Computed values

formula	space group	case	functional	remark	mean atomic volume [Å³ per atom]	experiment
Nb8Ti intermetallic	I4/mmm	-2.4% biaxial strain in the (100) plane	PBEsol	-	17.0	-
In7GaSb8	P-4m2	-	PET-MAD-S 1.6+D3(BJ) (machine-learned potential)	-	33.7	-
Ca4ZnPb2 intermetallic	R-3m	-	r2SCAN	-	31.4	-
Sn2Se3	R-3	-	PET-MAD-S 1.6 (machine-learned potential)	-	29.3	-
Zr4BN3	Pm-3m	at 8 GPa	HSE06	-	12.1	-
MoH3F3	R3m	at 8 GPa	rev-vdW-DF2	-	7.8	-
iron iridium cobalt silicide (Fe4IrCoSi2)	P-4m2	-	PBEsol	-	11.3	-
yttrium lead carbide (Y3PbC)	Pm-3m	-	r2SCAN	-	23.6	-
WRu8 intermetallic	I4/mmm	-	BEEF-vdW	-	14.2	-
V10Os	C2/m	-	HSE06	-	13.0	-
C5FeO5	C2/c	at 0.5 GPa	r²SCAN+D3(BJ)	-	14.4	C5FeO5 (C2/c) at ambient pressure: volume 16.01 Å³/atom (diffraction)
zirconium palladium nickel silicide (ZrPdNi2Si4)	Pm	-	PBEsol	-	13.7	-
lanthanum aluminum silicide (La2AlSi)	Amm2	-	optB88-vdW	-	27.7	-
CaIrPb2 intermetallic	Cmcm	+1% biaxial strain in the (001) plane	PET-OMAD-S (machine-learned potential)	-	23.9	-
MgCd2Hg2S5	R3m	-	PBEsol	-	24.6	-
sodium lithium aluminum carbide (Na3LiAl4C4)	P-6m2	-	SCAN+rVV10	-	14.6	-
Au2CuSn intermetallic	P4/mmm	-	rev-vdW-DF2	-	18.0	-
LiNbO3-type zinc metastannate	R3c	+0.75% biaxial strain in the (11-20) plane	PBEsol	-	11.4	-
silver cadmium gallium oxide (AgCd2GaO4)	C2	-	MACE-MPA-0 (machine-learned potential)	-	15.6	-
hexagonal cesium vanadium trichloride	P6_3/mmc	-	PBEsol	doubtful	25.5	volume 27.28 Å³/atom (diffraction)
IrMn8	I4/mmm	-	HSEsol	not the ground state; doubtful	10.5	-
zirconium triselenide	P2_1/m	+0.8% uniaxial strain along [001]	HSE06+D3	-	24.3	unstrained ZrSe3 (P21/m): volume 23.89 Å³/atom (diffraction)
Nb12AlSi5C6	P-62m	-	r2SCAN	-	14.0	-
ordered TiSe1.5Te0.5	P-6m2	+1.2% uniaxial strain along [0001]	rev-vdW-DF2	-	23.2	-